DFT results

DD-RSH-CAM predicts that tetragonal O3W (P-42_1m, #113) (+1.5% biaxial strain in the (110) plane) has a calculated band gap of 3.01 eV. Experiment gives unstrained O3W (monoclinic, P21/c) a band gap of 2.8 eV.

r2SCAN meta-GGA gives tetragonal CaMnP2V (I-4m2, #119) (remark: doubtful) an energy of formation of -0.95 eV/atom.

DFT (PBEsol) predicts that Ca3GeSe4 (P4/mmm) has a lowest optical phonon at the zone centre (negative if imaginary) of -103.4 cm⁻¹.

HSE06@PBE gives HfZrO4 (P-4m2) a calculated band gap of 6.29 eV.

DFT (PBEsol) gives NaAu3ZrSe2S2 (Cmm2) a bulk modulus of 46 GPa.

PBEsol+SOC predicts that tetragonal CuNi3Pt4 (P4/mmm, #123) has a net moment of 0.35 μB/atom.

r2SCAN meta-GGA predicts that cubic CHg2 (Fm-3m, #225) has a density of 12.70 g/cm³, a mean distance to the nearest neighbour of 2.599 Å, a lattice constant a of 6.002 Å and a mean distance from the Hg site to its 4 nearest neighbours of 2.599 Å.

HSE06 hybrid DFT gives tetragonal Al4Ge2La2Ni (I4/mmm, #139) a calculated band gap of 0.00 eV.

evGW0@PBEsol gives Pb5S3Se2 (Immm) a calculated band gap of 0.46 eV.

HSE06 hybrid DFT predicts that U2Cu2In (P4/mbm) (remark: not the ground state) has a net moment of 1.32 μB/atom.

vdW-DF3-opt1 predicts that BSe (Fmm2) has a volume of 16.2 Å³/atom.

r2SCAN+rVV10 predicts that orthorhombic As3Fe2Ti2Zr2 (Imm2, #44) (remark: doubtful: it includes the strain energy of another functional's geometry) has an energy relative to the Amm2 order of -84.00 meV/atom.

HSE06+D3(BJ) predicts that trigonal S6SnW2 (P3m1, #156) has a calculated smallest direct gap of 1.767 eV.

r2SCAN+rVV10 gives orthorhombic Mo5Ta6W (Immm, #71) a density of states within about 0.4 eV of the Fermi level of 0.734 states/eV per atom.

WC gives tetragonal Mg4Sr3Y (P4/mmm, #123) a density of states within about 0.2 eV of the Fermi level of 0.929 states/eV per atom, a shear modulus (Hill average) of 16.12 GPa, a Young's modulus (Hill average) of 40.08 GPa, an elastic constant C11 of 36.52 GPa, an elastic constant C12 of 21.09 GPa and an elastic constant C13 of 20.07 GPa.

HSE12s predicts that cubic CaNiO3 (Pm-3m, #221) has a calculated band gap of 0.00 eV.

r2SCAN meta-GGA predicts that trigonal AgAl2LaPt2 (P-3m1, #164) has a density of 9.888 g/cm³, a mean distance to the nearest neighbour of 2.693 Å, a lattice constant a of 4.356 Å, a lattice constant c of 7.060 Å and a mean distance from the Ag site to its 12 nearest neighbours of 2.845 Å.

rev-vdW-DF2 gives tetragonal Si4W3 (I4/mmm, #139) a density of states within about 0.2 eV of the Fermi level of 0.174 states/eV per atom.

MACE-MPA-0 (machine-learned potential) predicts that diamond cubic Sn (+4.5% shear strain between [001] and [110]) has an energy relative to the unstrained cell of 2.719 meV/atom and a shear stress of 0.539 GPa.

MACE-MPA-0 (machine-learned potential) predicts that CrRhGa (P3m1) has an energy of formation of -0.30 eV/atom.

PET-OMat-S (machine-learned potential) gives Ti10ON (P-1) (+2% uniaxial strain along [001]) an energy relative to the unstrained cell of 3.263 meV/atom and a uniaxial stress, positive in tension of 3.451 GPa.

r2SCAN+D3(BJ) predicts that monoclinic PSbTe3 (C2/m, #12) (on the lattice of SbAsTe3) has a mean distance to the nearest neighbour of 2.729 Å and a mean distance from the P site to its 5 nearest neighbours of 2.896 Å.

HSE06 hybrid DFT predicts that tetragonal InN5Sc4 (I4/m, #87) has a calculated smallest direct gap of 2.527 eV.

PET-OMat-S (machine-learned potential) gives rhombohedral AsBiGe6 (R3m, #160) (remark: without LO-TO splitting) a top optical phonon of 153 cm-1.

r2SCAN+rVV10 gives monoclinic NbPt4Se10 (C2/m, #12) (remark: doubtful: two programs disagree under rev-vdW-DF2) a lattice constant a of 13.05 Å.

MS-PBEl gives Hf5In (Cmmm) a volume of 21.6 Å³/atom.

HSE06 hybrid DFT predicts that tetragonal CsK2O2Rh (I4/mmm, #139) (+3% biaxial strain in the (001) plane) has a calculated band gap of 2.69 eV.

HSE06 hybrid DFT predicts that PdCu2Sn4 (C2/m) has a volume of 20.1 Å³/atom.

r2SCAN meta-GGA gives tetragonal Ni5Si3U (P4/mmm, #123) a net moment of 0.38 μB/atom.

DFT (PBEsol) predicts that rhombohedral Cr2KO8RbSr (R3m, #160) (+3% biaxial strain in the (0001) plane) (remark: doubtful) has a hole mass (harmonic mean over directions) of 3.125 m_e.

HSE06 hybrid DFT predicts that AlB2-type B2Zr (-2% uniaxial strain along [1-100]) has a volume of 10.0 Å³/atom. In the lab, unstrained B2Zr (P6/mmm) shows a volume of 10.18 Å³/atom (diffraction).

HSE06+D3(BJ) predicts that monoclinic As4S3Se2 (C2/c, #15) (-2.4% uniaxial strain along [100]) has a calculated smallest direct gap of 1.474 eV and a median energy of the optical transitions of 4.628 eV.